Computed values

A sheet of SnP2S6 was studied in PBE, where its ionization potential equals 6.33 eV.

Within PBEsol, Cr3Si-type OsMo₃ (-2.4% biaxial strain parallel to (001)) is found to have a near-Fermi-level density of states (DOS, window half-width ≈ 0.2 eV) of 0.965 states/eV per atom, a ΔE vs. the undeformed cell of 34.81 meV atom⁻¹ and an average in-plane stress (tensile positive) of -15.86 GPa.

defect chalcopyrite CdIn2Te4 (space group I-4) (+1.6% uniaxial strain along [001]) was studied in PBEsol (remark: without LO-TO splitting), where its maximum zone-center phonon frequency (no LO-TO splitting) equals 174 cm^-1. Measurements on unstrained CdIn2Te4 (I-42m) find a highest zone-centre phonon of 169 cm⁻¹ (infrared reflectivity).

Within PBEsol, orthorhombic TiWO₄ (space group Cmmm, orthorhombic) is found to have a longest W bond length in the first coordination shell of 2.014 Å.

Within PBEsol, rhombohedral ordered CdSe₀.₅Te₀.₅ (space group R3̄m, rhombohedral) (shear strain of +3% between the [11̄00] and [0001] directions) is found to have a near-Fermi-level density of states (DOS, window half-width ≈ 0.2 eV) of 0.324 states/eV per atom, a mean magnitude of the group velocity on the Fermi surface of 4.670 10⁵ m/s, a ΔE vs. the undeformed cell of 2.359 meV atom⁻¹ and a stress in shear of 1.011 GPa.

Within HSE06@PBE, trigonal ordered Zn₀.₈₇₅Cd₀.₁₂₅S (space group P3m1, trigonal) is found to have a calculated lowest direct band-gap energy E_dir of 2.972 eV.

Within r²SCAN+rVV10, rhombohedral Ti₄C₂Ge (space group R3m, rhombohedral) (remark: doubtful) is found to have a near-Fermi-level density of states (DOS, window half-width ≈ 0.2 eV) of 0.506 states/eV per atom.

spinel V₂MgO₄ was studied in PBEsol (remark: not the ground state; doubtful: it includes the strain energy of another functional's geometry), where its formation enthalpy equals -2.44 eV atom⁻¹.